1. wurtzite AlAs (space group P63mc), at 2 GPa: DFT (PBEsol) volume per atom 22.3 Å^3/atom [measured: AlAs (F-43m) at ambient pressure: volume = 22.67 Å³/atom (diffraction)]
2. Rb2ZrClI3Br2 (space group Cm): DFT-LDA volume per atom 34.0 Å^3/atom
3. Ba2Nb2Se2OF2 (space group #139): GAM volume per atom 20.3 Å^3/atom
4. Cd3ZnSe4 (cadmium zinc selenide) (space group #121): DFT-LDA volume per atom 25.8 Å^3/atom